First-principles data

Ti₂Rh₆B [Fm3̄m, no. 225], point defect Zr(Ti), substituted fraction x = 1/8; r²SCAN; lattice parameter a: 7.858 Å; average nearest-neighbor distance at the 12-coordinate dopant site: 2.820 Å; relative change in volume per atom: 0.895 %
Mg₁₂RhIn₃ [P4/mmm, no. 123], point defect Pb(In) (site 2 of 2), substituted fraction x = 1/6; r²SCAN; lattice parameter a: 4.423 Å; lattice parameter c: 17.22 Å; average nearest-neighbor distance at the 12-coordinate dopant site: 3.177 Å; relative change in volume per atom: 0.600 %
La₃Y₆In₉Bi₂Te₁₆ [P1, no. 1], dopants far apart; r²SCAN; lattice parameter a: 10.51 Å; lattice parameter b: 10.51 Å; lattice parameter c: 13.01 Å; shortest Bi–Bi distance: 6.488 Å
Y₅Pd₄Ga [P4/mmm, no. 123]; r²SCAN; lattice parameter a: 3.514 Å; lattice parameter c: 17.57 Å
Yb₇Au₃ [P6₃mc, no. 186], point defect Y(Yb) (site 1 of 3), substituted fraction x = 1/28; r²SCAN; lattice parameter a: 10.13 Å; lattice parameter c: 6.396 Å; average nearest-neighbor distance at the 3-coordinate dopant site: 2.921 Å; relative change in volume per atom: 0.074 %
NiAs-type SnCu, point defect In(Sn), dopant: In, 25%; r²SCAN; lattice parameter a: 4.123 Å; lattice parameter c: 5.020 Å; average nearest-neighbor distance at the 6-coordinate dopant site: 2.693 Å; relative change in volume per atom: -0.669 %
PtMn [P4/mmm]; GGA-PBEsol (remark: doubtful: the run may have ended in a false, metastable or unconverged electronic or spin state); lattice parameter a: 2.744 Å; lattice parameter c: 3.691 Å; vs experiment: a = 2.83, c = 3.66 Å (diffraction)
MgCu₆Zn₆ [P6/mmm, no. 191]; r²SCAN; lattice parameter a: 4.923 Å; lattice parameter c: 8.388 Å
Cu3Au-type Pt₃Sn, point defect Ga(Sn), substituted fraction x = 1/8; r²SCAN; lattice parameter a: 4.011 Å; average nearest-neighbor distance at the 12-coordinate dopant site: 2.800 Å; relative change in volume per atom: -1.025 %
Ti₂MoCo [Fm3̄m, no. 225], point defect Hf(Ti), substituted fraction x = 1/16; r²SCAN; lattice parameter a: 6.118 Å; average nearest-neighbor distance at the 8-coordinate dopant site: 2.689 Å; relative change in volume per atom: 1.150 %
AuAg₂ [I4/mmm, no. 139], point defect Cu(Ag), substituted fraction x = 1/18; r²SCAN; lattice parameter a: 2.872 Å; lattice parameter c: 12.47 Å; average nearest-neighbor distance at the 12-coordinate dopant site: 2.858 Å; relative change in volume per atom: -1.091 %
Ga7P3As3Sb [Cm]; r²SCAN; lattice parameter a: 6.906 Å; lattice parameter b: 3.990 Å; lattice parameter c: 22.96 Å
Sc₅As₄S [I4/m, no. 87], point defect Sn(As), substituted fraction x = 1/16; r²SCAN; lattice parameter a: 8.611 Å; lattice parameter c: 5.452 Å; average nearest-neighbor distance at the 6-coordinate dopant site: 2.809 Å; relative change in volume per atom: 1.264 %
Co₂AlSi₂ [P3̄m1, no. 164], point defect Mn(Co), substituted fraction x = 1/12; r²SCAN; lattice parameter a: 3.898 Å; lattice parameter c: 4.598 Å; average nearest-neighbor distance at the 11-coordinate dopant site: 2.457 Å; relative change in volume per atom: 0.592 %
ordered InP₀.₄As₀.₂Sb₀.₄ [Cm, no. 8]; r²SCAN; lattice parameter a: 7.586 Å; lattice parameter b: 21.99 Å; lattice parameter c: 4.377 Å
BaAgBi [P6₃/mmc, no. 194], point defect La(Ba), substituted fraction x = 1/8; r²SCAN; lattice parameter a: 4.992 Å; lattice parameter c: 9.088 Å; average nearest-neighbor distance at the 12-coordinate dopant site: 3.594 Å; relative change in volume per atom: -2.266 %
RuCoAl₂ [P4mm, no. 99], point defect Au(Co) (site 3 of 3), substituted fraction x = 1/12; r²SCAN; lattice parameter a: 2.934 Å; lattice parameter c: 17.45 Å; average nearest-neighbor distance at the 8-coordinate dopant site: 2.625 Å; relative change in volume per atom: 1.476 %
RuAl2 [Fddd], Be substituting for Ru, 1 in 8; r²SCAN; lattice parameter a: 4.692 Å; lattice parameter b: 7.983 Å; lattice parameter c: 8.834 Å; average nearest-neighbor distance at the 10-coordinate dopant site: 2.641 Å; relative change in volume per atom: 0.312 %
WAl₄ [P1, no. 1]; r²SCAN; lattice parameter a: 5.201 Å; lattice parameter b: 5.243 Å; lattice parameter c: 9.224 Å
ordered In₀.₅Ga₀.₅Sb [Pmc2₁, no. 26], point defect Al(In), substituted fraction x = 1/8; r²SCAN; lattice parameter a: 4.443 Å; lattice parameter b: 7.723 Å; lattice parameter c: 7.343 Å; average nearest-neighbor distance at the 4-coordinate dopant site: 2.689 Å; relative change in volume per atom: -1.130 %
RbKPtTe2 [Imm2]; r²SCAN; lattice parameter a: 4.004 Å; lattice parameter b: 8.079 Å; lattice parameter c: 10.55 Å; D_calc: 5.593 g/cm3; average nearest-neighbor distance: 3.026 Å; minimum nearest-neighbour distance: 2.659 Å
A15 V₃Al, point defect In(Al), dopant: In, 12.5%; r²SCAN; lattice parameter a: 4.805 Å; average nearest-neighbor distance at the 12-coordinate dopant site: 2.785 Å; relative change in volume per atom: 1.376 %
zircon-type yttrium vanadate, point defect Ir(V), substituted fraction x = 1/6; HSE; lattice parameter a: 7.136 Å; lattice parameter c: 6.325 Å; average nearest-neighbor distance at the 4-coordinate dopant site: 1.827 Å; relative change in volume per atom: 1.358 %
Hf₆GeAs₂ [P6̄2m, no. 189]; r²SCAN; lattice parameter a: 7.225 Å; lattice parameter c: 3.815 Å; D_calc: 12.46 g/cm3; average nearest-neighbor distance: 2.753 Å; minimum nearest-neighbour distance: 2.645 Å
TlCuZrSe₃ [Cmcm, no. 63]; HSE; lattice parameter a: 3.875 Å; lattice parameter b: 14.78 Å; lattice parameter c: 10.17 Å; D_calc: 6.798 g/cm3; average nearest-neighbor distance: 2.625 Å; minimum nearest-neighbour distance: 2.419 Å; vs experiment: a = 3.847, b = 14.381, c = 10.15 Å (single crystal, single-crystal X-ray diffraction, on the paper's own axes)
Ti₂CrIr [Fm3̄m, no. 225]; r²SCAN; lattice parameter a: 6.134 Å
tantalum disilicide [P3₁12, no. 151], vanadium dopant on a tantalum site, substituted fraction x = 1/9; r²SCAN; lattice parameter a: 4.755 Å; lattice parameter c: 6.538 Å; average nearest-neighbor distance at the 10-coordinate dopant site: 2.643 Å; relative change in volume per atom: -1.300 %
V₂WCr₃ [Cmmm, no. 65]; r²SCAN; lattice parameter a: 4.166 Å; lattice parameter b: 12.42 Å; lattice parameter c: 2.943 Å; D_calc: 9.632 g/cm3; average nearest-neighbor distance: 2.515 Å; minimum nearest-neighbour distance: 2.497 Å
InGa4Al2N7 [Cm]; r²SCAN; lattice parameter a: 5.547 Å; lattice parameter b: 3.203 Å; lattice parameter c: 18.53 Å
Ba₂CuO₃ [Immm, no. 71], point defect Sc(Cu), substituted fraction x = 1/5; r²SCAN; lattice parameter a: 3.747 Å; lattice parameter b: 4.360 Å; lattice parameter c: 12.98 Å; average nearest-neighbor distance at the 4-coordinate dopant site: 2.034 Å; relative change in volume per atom: 3.840 %
VFe₄Au [F4̄3m, no. 216], point defect Nb(V), substituted fraction x = 1/4; GGA-PBEsol (remark: doubtful); lattice parameter a: 6.642 Å; average nearest-neighbor distance at the 16-coordinate dopant site: 2.800 Å; relative change in volume per atom: 0.979 %
IrCu₃ [R3̄m, no. 166]; r²SCAN; lattice parameter a: 2.624 Å; lattice parameter c: 25.00 Å; D_calc: 12.80 g/cm3; average nearest-neighbor distance: 2.540 Å; minimum nearest-neighbour distance: 2.513 Å